crystal	symmetry	system	method	remark	result	experiment
D0c Pt3Al	-	Sb replacing Al (SbAl), sublattice concentration 1/8	sX-LDA	-	DOS within ~0.4 eV of E_F 0.413 states/eV per atom	-
(1 0 0) Sr2Cu2ZnO2Se2 surface	I4/mmm, tetragonal	6.0 Å thick film	PET-MAD-S 1.6+D3(BJ) (machine-learned potential)	-	surface energy 1.1 J/m2	-
BaZnGa	Pnma, orthorhombic	neutral Ga-on-Zn antisite defect (GaZn), relative to the pure elements, supercell of 24 atoms	PBEsol	-	formation energy -0.6 eV	-
chalcopyrite silver aluminium telluride	-	Fe replacing Al (FeAl), doped with 10% iron	r2SCAN+rVV10	-	computed energy gap between occupied and unoccupied states 0.541 eV	-
ordered Mg0.5Hg0.5Te	Pmn2_1, orthorhombic	-	r²SCAN	-	electron band mass 0.11 m_0	-
ordered Sc0.375In0.375Ga0.25N	C2/m, monoclinic	P replacing N (PN) (site 5 of 5), sublattice concentration 1/24	PET-OMat-S (machine-learned potential)	-	ΔE_sub 2.0 eV	-
Mg5AuZn2	I4/mcm	Hg substituting for Au, 12.5% Hg	r2SCAN+SOC	-	DOS within ~0.4 eV of E_F 0.300 states/eV per atom	-
PtIn2	Fm-3m	-	WC	-	DOS within ~0.4 eV of E_F 0.359 states/eV per atom	-
CaAuZnGa2	Imm2	-	WC	-	DOS within ~0.4 eV of E_F 0.373 states/eV per atom	-
(1 0 0) NpAsS surface	P4/nmm, tetragonal	5.7 Å thick film	LDA	-	computed energy band gap 0.0 eV	-
(11-20) AcCuF6 surface	R-3m, rhombohedral	3.6 Å thick film	PBEsol	-	net magnetic moment μ 0.2 μB per atom	-
(0 0 1) LiCrGe2O6 surface	C2/c, monoclinic	10.2 Å thick film	r2SCAN+rVV10	-	surface energy 1.5 J/m2	-
CsNaTiO3	Cmcm, orthorhombic	Se replacing O (SeO) (6-fold site), sublattice concentration 1/24	DD-r2SCANH	-	computed widest DOS gap near the Fermi level E_F 5.535 eV; computed energy gap between occupied and unoccupied states 5.535 eV	-
LaSc2BiO6	Pmm2, orthorhombic	Sb replacing Bi (SbBi), sublattice concentration 1/4	HISS	-	computed widest DOS gap near the Fermi level E_F 4.901 eV; computed energy gap between occupied and unoccupied states 4.901 eV	-
Nb5Ir7	Pmm2	Fe substituting for Ir (site 5 of 5), 1 in 14	HSE06	doubtful: the cell isn't fully relaxed	ΔE_sub 1.0 eV	-
Mg3PdAl	Pmmn, orthorhombic	-	rev-vdW-DF2	doubtful: it includes the strain energy of another functional's geometry	enthalpy of formation -0.3 eV atom⁻¹	-
La4CoTe2	I4/mmm, tetragonal	-	HSE06	-	computed energy band gap 0.0 eV	-
La2ScPdO6	C2/m, monoclinic	neutral H interstitial defect (H_{i}), supercell size: 30 atoms	OFR2	doubtful: the average over energy may be far from the value at the Fermi level itself, and can even change the other way	DOS within ~0.4 eV of E_F 0.169 states/eV per atom	-
(1 1 0) NiCuTe surface	F-43m, cubic	4.1 Å thick film	PBEsol	-	surface energy 0.9 J/m2	-
Nb2Fe3Co	R-3m	Ru substituting for Fe, 1 in 12	HSE06	doubtful	ΔE_sub -0.7 eV	-
BaZrO3 (BZO)	I4/mcm, tetragonal	-	TASK	-	computed widest DOS gap near the Fermi level E_F 4.442 eV; computed energy gap between occupied and unoccupied states 4.442 eV	BaZrO3 (cubic perovskite, Pm-3m): band gap = 4.74 eV (UV-visible transmittance)
Hf12IrPt3	Fm-3, cubic	-	r²SCAN	-	ρ 15.72 g cm⁻³; nearest-neighbor distance averaged over all atoms 2.757 Å; unit cell dimension a 10.72 Å; average distance from Pt to its 12 nearest neighbors 3.003 Å; average distance from Ir to its 12 nearest neighbors 2.979 Å	-
YB	R-3m, rhombohedral	-	r²SCAN	-	unit cell dimension a 3.347 Å; length of lattice vector c 21.32 Å	-
ordered Hg0.2Zn0.5Cd0.3S0.2Te0.8	P1, triclinic	-	Stillinger-Weber (force field)	-	aggregate shear-wave velocity V_S 1.916 km/s; Debye temperature from elastic constants 208.0 K	-